Task: estimate the HSE06 hybrid DFT result for monoclinic FeCoPd₄Ni₅ (space group Cm, no. 8) (-1.5% biaxial strain in the (001) plane).
Answer: magnetization M 1.02 Bohr magnetons per atom

Q: What does optB86b-vdW give for cubic LaCu₅ (space group F4̄3m, no. 216) (remark: doubtful: it includes the strain energy of another functional's geometry)?
A: The ΔHf is -0.12 eV/atom.
Measurements on LaCu5 (P6/mmm) find a formation enthalpy of -75.7 kJ/mol (298 K).

Q: What does PET-OMat-S (machine-learned potential) give for rhombohedral ordered PbS₀.₂₅Te₀.₇₅ (space group R3̄m, no. 166) (R3m order with 25% unlike pairs)?
A: The atomic volume is 33.2 Å³/atom.

Q: What does DFT (PBEsol) give for tetragonal VAu₄ (space group I4/m, no. 87) (spins parallel)?
A: The theoretical band gap is 0.00 eV.

Task: estimate the HSE06 hybrid DFT result for OsTlBr6 (space group R-3m) (on the lattice of OsTlCl6).
Answer: magnetization M 0.00 Bohr magnetons per atom

Q: What does TPSSh give for trigonal Zr₂Sn₂S₅Se₃ (space group P3m1, no. 156)?
A: The theoretical band gap is 1.13 eV.

Task: estimate the HSE06+BSE result for XeF2 (space group I4/mmm).
Answer: exciton binding energy (lowest direct state) 3.594 eV and first bright exciton energy EX 2.700 eV

Task: estimate the r2SCAN meta-GGA result for tetragonal RhAu₈ (space group I4/mmm, no. 139).
Answer: atomic volume 17.1 Å³/atom

Q: What does DFT-LDA give for cubic silicon (space group Ia3̄, no. 206)?
A: The lowest zone-center optical phonon frequency (negative if imaginary) is 151.4 cm⁻¹.

Task: estimate the r2SCAN+D3(BJ) result for UNTe (space group P4/nmm).
Answer: magnetization M 0.34 Bohr magnetons per atom

Q: What does r2SCAN meta-GGA give for cubic Mg₄Hf₄Cu₃AgCd₄ (space group P4̄3m, no. 215)?
A: The ΔHf is -0.02 eV/atom.

Q: What does rVV10 give for trigonal ordered Zr₀.₂Ti₀.₈S₂ (space group P3̄m1, no. 164) (remark: doubtful: the gap is so narrow that the bands may be crossed or inverted)?
A: The theoretical band gap is 0.07 eV.

Q: What does HSE06 hybrid DFT give for TeS3O8 (space group C2) (remark: doubtful: it includes the strain energy of another functional's geometry)?
A: The ΔHf is -1.00 eV/atom.

Q: What does r2SCAN+D3(BJ) give for monoclinic C₈H₈N₂O₂ (space group C2/c, no. 15) (at 4.5 GPa)?
A: The a-axis length is 8.987 Å, the b-axis lattice constant is 10.24 Å, the unit cell dimension c is 7.413 Å, the mass density is 1.809 g/cm3, the mean nearest-neighbour distance is 1.115 Å and the minimum distance from C to its nearest neighbors is 1.077 Å.
In experiments on C8H8N2O2 (C2/c), a = 10.186, b = 11.051, c = 7.654 Å (133 K, on the paper's own axes).

Task: estimate the r2SCAN meta-GGA result for cubic Ba₂CoSeO₆ (space group Fm3̄m, no. 225).
Answer: DOS within ~0.2 eV of EF 0.587 states/eV per atom, spin polarization near EF -98.71 % and largest on-site spin moment 2.582 μB

Task: estimate the DFT (PBEsol) result for Zr3CuN (space group Cmcm).
Answer: Debye temperature from elastic constants 421.4 K

Task: estimate the mTASK result for monoclinic InGaAl₄Bi₄P₂ (space group Cm, no. 8).
Answer: onset of the high-absorption region (α ≥ 10/μm) 2.303 eV, R(589 nm) 31.34 %, refractive index at a wavelength of 589 nm 3.512, optical extinction coefficient at a wavelength of 589 nm 0.322, refractive index at a wavelength of 193 nm 1.438 and optical extinction coefficient at a wavelength of 193 nm 2.569

Task: estimate the r2SCAN-L result for tetragonal FePt₆Au (space group P4/mmm, no. 123).
Answer: largest on-site spin moment 3.268 μB

Q: What does HSE06 hybrid DFT give for orthorhombic In₇P₃As₃Sb (space group Imm2, no. 44) (+3.38% shear strain between [100] and [001])?
A: The theoretical Eg^dir is 0.474 eV.

Q: What does SevenNet-l3i5 (machine-learned potential) give for monoclinic RbCo₃O₆ (space group C2/m, no. 12)?
A: The shear modulus (VRH average) is 18.44 GPa, the VRH Young's modulus is 49.62 GPa, the νH is 0.345, the aggregate compressional wave velocity VP is 4.285 km/s, the polycrystalline shear wave velocity is 2.084 km/s and the Debye temperature from elastic constants is 289.2 K.

Q: What does DFT (PBEsol) give for rhombohedral Fr₄MgP₂ (space group R3̄m, no. 166)?
A: The shear modulus (VRH average) is 5.59 GPa, the VRH Young's modulus is 14.62 GPa, the second-order elastic constant C11 is 21.57 GPa, the second-order elastic constant C12 is 8.49 GPa, the second-order elastic constant C13 is 6.32 GPa and the second-order elastic constant C33 is 29.36 GPa.

Task: estimate the HSE06 hybrid DFT result for tetragonal KAcCl₄ (space group P4/mmm, no. 123).
Answer: theoretical band gap 5.88 eV

Task: estimate the HSE06 hybrid DFT result for a sheet of ScSb3Se4Te2 (remark: doubtful).
Answer: electron affinity χ 4.65 eV

Task: estimate the r2SCAN meta-GGA result for rhombohedral Fe₄ZnGa₃ (space group R3̄m, no. 166) (-2.4% uniaxial strain along [1-100], other dimensions held).
Answer: magnetization M 1.23 Bohr magnetons per atom